rhombohedral Ge₂Ga₂Te₅ (R3m, No. 160), +1.5% biaxial strain in the (0001) plane, other dimensions held; rev-vdW-DF2; strain energy Es: 3.760 meV atom⁻¹; mean biaxial stress (tension positive): 1.495 GPa
PtAgCuAl (Pmmm), +1% uniaxial strain along [010]; TPSS; calculated band gap: 0.00 eV
trigonal K₁.₅Na₀.₅CrO₄; PBE; V/N: 16.7 Å^3/atom [lab value: volume 15.97 Å³/atom (diffraction)]
tetragonal ZnHgNiCr (P4mm, No. 99), at 8 GPa; PBEsol; V/N: 13.7 Å^3/atom